DFT results

With B3PW91, we obtain for cubic Li₂BeSi [F-43m, no. 216] a computed Eg of 1.25 eV.
With TASK, we obtain for monoclinic NaTlS₃ [Cm, no. 8] a computed Eg of 1.75 eV.
With HISS, we obtain for rhombohedral Ga₃AlN₃Sb [R3m, no. 160] a computed Eg of 0.00 eV.
With PBEsol, we obtain for trigonal In₂PAs [P3m1, no. 156] (remark: doubtful: the gap is so narrow that the bands may be crossed or inverted) a computed Eg of 0.04 eV.
Calculations on orthorhombic TaNb₃Ru₄ [Imm2, no. 44] with r2SCAN yield a computed Eg of 0.00 eV.
Calculations on cubic Gd₃ScO [Pm-3m, no. 221] (pressurized to 3 GPa) with HISS (remark: not the ground state) yield a computed Eg of 0.00 eV.
With r2SCAN, we obtain for tetragonal Cr₃MnAl₂ [P4mm, no. 99] a computed Eg of 0.00 eV.
Calculations on tetragonal BaCa₃Te₄ [P4/mmm, no. 123] with r2SCAN yield a computed Eg of 1.89 eV.
With HSE06, we obtain for monoclinic Li₂Ga₂Se₃Te [C2, no. 5] a computed Eg of 2.95 eV.
With PBEsol, we obtain for tetragonal Na₂SrSnS₄ [I-42m, no. 121] a computed Eg of 2.02 eV. Experiment gives Na2SrSnS4 (R3c) a band gap of 3.12 eV (powder, optical absorption edge).
With AM05, we obtain for monoclinic Ba₃Te [C2/m, no. 12] a computed Eg of 0.00 eV.
Calculations on monoclinic Ca₂HfNbN₄ [P2/m, no. 10] with PBEsol yield a computed Eg of 0.00 eV.
With r2SCAN+D3(BJ)-ATM, we obtain for orthorhombic La₂O₃ [Pnma, no. 62] a computed Eg of 2.89 eV. In the lab, La2O3 (P-3m1) shows a band gap of 6.0 eV (approximate).
With r2SCAN, we obtain for hexagonal Mg₂Si [P-62m, no. 189] a computed Eg of 0.00 eV. Experiment gives Mg2Si (cubic, Fm-3m) a band gap of 0.77 eV.
Calculations on monoclinic BaPb₂V₆O₁₈ [C2, no. 5] with N12 yield a computed Eg of 2.47 eV.
Calculations on monoclinic NbCdCl₄ [C2/m, no. 12] with HSE06+D3(BJ) yield a computed Eg of 0.00 eV.